HSE06 gives FeMnO3 (space group No. 148) (remark: doubtful: the run may have ended in a false, metastable or unconverged electronic or spin state; without LO-TO splitting) a top optical phonon of 834 cm-1.

r2SCAN gives PdCd (space group Pm-3m) (remark: without LO-TO splitting) a top optical phonon of 162 cm-1.

PBEsol gives Ag2CuGaF6 (space group No. 12) (remark: without LO-TO splitting) a top optical phonon of 580 cm-1.

N12 gives MgBi2O6 (space group No. 136) (remark: without LO-TO splitting) a top optical phonon of 637 cm-1.

PET-OMAD-S (machine-learned potential) gives SrCa2Ga4 (space group No. 71) (biaxially strained by +2.4% in the (001) plane) (remark: without LO-TO splitting) a top optical phonon of 197 cm-1.

HSE06 gives ScSbNi2O6 (space group No. 146) (biaxially strained by -0.5% in the (11-20) plane) (remark: not the ground state; without LO-TO splitting) a top optical phonon of 732 cm-1. Experimentally, unstrained ScSbNi2O6 (R3) has a highest zone-centre phonon of 723 cm⁻¹ (polycrystal, unpolarised Raman).

PBEsol gives half-Heusler LiCdP (space group No. 216) (remark: without LO-TO splitting) a top optical phonon of 293 cm-1.

PBEsol gives In2Al5As6Sb (space group No. 160) (biaxially strained by -2.25% in the (0001) plane) (remark: without LO-TO splitting) a top optical phonon of 371 cm-1.

r2SCAN gives BaSe2S (space group No. 113) (uniaxial strain ∥ [100]: -3%, transverse dimensions constant) (remark: without LO-TO splitting) a top optical phonon of 370 cm-1.

PET-OMat-S (machine-learned potential) predicts that Rb2LiMoF6 (space group Fm-3m) (on the lattice of K2LiMoF6) (remark: without LO-TO splitting) has a top optical phonon of 511 cm-1.

PBEsol predicts that HfFeGa5 (space group P4/mmm) (remark: without LO-TO splitting) has a top optical phonon of 303 cm-1.

r2SCAN gives PdPtAgAl (space group No. 139) (at the lattice parameters of PdPtAgGa) (remark: without LO-TO splitting) a top optical phonon of 340 cm-1.

PBEsol predicts that SrCdH2O2F2 (space group Pm) (on the lattice of CaCdH2O2F2) (remark: without LO-TO splitting) has a top optical phonon of 3327 cm-1.

r2SCAN gives BiCrO3 (space group No. 161) (remark: without LO-TO splitting) a top optical phonon of 697 cm-1.

PET-OMat-S (machine-learned potential) gives KTlS3 (space group No. 36) (remark: without LO-TO splitting) a top optical phonon of 446 cm-1.

PBEsol predicts that Cd2HgZnSe4 (space group No. 8) (biaxially strained by -0.8% in the (001) plane) (remark: without LO-TO splitting) has a top optical phonon of 211 cm-1.

r2SCAN+rVV10 gives Hf2ZrS3Te3 (space group No. 156) (remark: without LO-TO splitting) a top optical phonon of 302 cm-1.

PBEsol gives Mg3Cd3Se2Te4 (space group P3m1) (+1% biaxial strain in the (0001) plane, other dimensions held) (remark: without LO-TO splitting) a top optical phonon of 291 cm-1.

PET-OMAD-S (machine-learned potential) predicts that GaAl2N3 (space group No. 44) (remark: without LO-TO splitting) has a top optical phonon of 707 cm-1.

LDA gives NO2 (space group Im-3) (at 4 GPa) (remark: without LO-TO splitting) a top optical phonon of 1828 cm-1. Measurements on NO2 (Im-3) at ambient pressure find a highest zone-centre phonon of 1724 cm⁻¹ (Raman).

MACE-MPA-0 (machine-learned potential) predicts that TaNbAs4 (space group Cm) (remark: without LO-TO splitting) has a top optical phonon of 260 cm-1.

HSE06 gives PtAg3 (space group No. 221) (uniaxial strain ε = +2% along [111]) (remark: doubtful: differences from other cells or methods may come from unequal k-meshes, smearings or other settings; without LO-TO splitting) a top optical phonon of 172 cm-1.

r2SCAN gives Cu2GaAlO4 (space group No. 164) (pressurized to 4 GPa) (remark: without LO-TO splitting) a top optical phonon of 815 cm-1.

r2SCAN gives CsNa2Bi (space group No. 59) (uniaxial strain ∥ [010]: -1.5%, transverse dimensions constant) (remark: without LO-TO splitting) a top optical phonon of 186 cm-1.